First-principles data

r2SCAN run on Ti₄ZnInN₂ in No. 187, ε = -3% along [11̄00], all other strain components zero (remark: without LO-TO splitting) finished: ω_max(Γ) = 636 cm-1
PBEsol run on HfSnGe₂O₈ in No. 44 (remark: without LO-TO splitting) finished: ω_max(Γ) = 820 cm-1
r2SCAN run on Ta₂Li in No. 11, at a pressure of 20 GPa (remark: without LO-TO splitting) finished: ω_max(Γ) = 553 cm-1
PBEsol run on Ag₂Pt₅ in No. 139 (remark: without LO-TO splitting) finished: ω_max(Γ) = 190 cm-1
PBEsol run on Ag₃H₂F in No. 71, at a pressure of 1.5 GPa (remark: without LO-TO splitting) finished: ω_max(Γ) = 854 cm-1
MACE-MPA-0 (machine-learned potential) run on Hg₂Cd₄SeTe₅ in No. 156, with the lattice vectors of Hg₂Zn₄SeTe₅ (remark: without LO-TO splitting) finished: ω_max(Γ) = 198 cm-1
r2SCAN run on TlPbTeCl in No. 160 (remark: without LO-TO splitting) finished: ω_max(Γ) = 129 cm-1
LDA run on Na₆S₂Se in No. 139 (remark: without LO-TO splitting) finished: ω_max(Γ) = 271 cm-1
PBEsol run on AgInSn in P2/m (remark: without LO-TO splitting) finished: ω_max(Γ) = 142 cm-1
r2SCAN run on ordered Hf₀.₅Ti₀.₅SiO₄ in No. 21, -0.75% [010] uniaxial strain (remark: without LO-TO splitting) finished: ω_max(Γ) = 913 cm-1
r2SCAN run on KInS in No. 11 (remark: without LO-TO splitting) finished: ω_max(Γ) = 224 cm-1
PBEsol run on CdHg₅S₄Te₂ in No. 156, +1% [112̄0] uniaxial strain (remark: without LO-TO splitting) finished: ω_max(Γ) = 270 cm-1
LDA run on potassium peroxide (KO) in No. 194 (remark: without LO-TO splitting) finished: ω_max(Γ) = 840 cm-1; vs experimental value: KO (Cmce): highest zone-centre phonon = 762 cm⁻¹ (powder, Raman)
PBEsol run on B₄N₂PAs in No. 25 (remark: without LO-TO splitting) finished: ω_max(Γ) = 931 cm-1
PBEsol run on Mo₃Rh₂Co in No. 187 (remark: without LO-TO splitting) finished: ω_max(Γ) = 242 cm-1
PBEsol run on ZrCu₃S₄ in No. 121 (remark: without LO-TO splitting) finished: ω_max(Γ) = 357 cm-1